HSE03 gives the (110) surface of ZrTi3VN5 (space group I4mm) (6.5 Å film) a max. atomic spin moment ms of 1.621 Bohr magnetons. DFT-PBE gives the (001) wolframite nickel tungstate surface (d_slab = 7.4 Å) a max. atomic spin moment ms of 1.596 Bohr magnetons. PW91 gives the (110) AgNiMn2 surface (space group P4/mmm) (d_slab = 8.1 Å) a max. atomic spin moment ms of 4.161 Bohr magnetons. DFT (LDA) predicts that the neutral P vacancy in B2NP (space group R3m) (52-atom supercell) has a max. atomic spin moment ms of 0.807 Bohr magnetons. DFT-HSE06 predicts that BaMn2P2 (space group I4/mmm) has a max. atomic spin moment ms of 2.386 Bohr magnetons. Measurements on BaMn2P2 (ThCr2Si2-type tetragonal, I4/mmm) find an ordered moment of 4.2 μB (powder, for Mn, neutron diffraction). DFT-PBE predicts that Y substituting for Hf in HfSiC2 (space group R3m) (1 in every 7, with +2.25% equibiaxial strain parallel to (0001) in the ordered crystal's frame) has a max. atomic spin moment ms of 0.316 Bohr magnetons. r2SCAN+rVV10 gives an atomically thin sheet of Sn2VS3Se3 (space group Cm) (2 layers thick) a max. atomic spin moment ms of 1.257 Bohr magnetons. mBJ gives ZnCr2O4 (space group I41/amd) a max. atomic spin moment ms of 2.733 Bohr magnetons.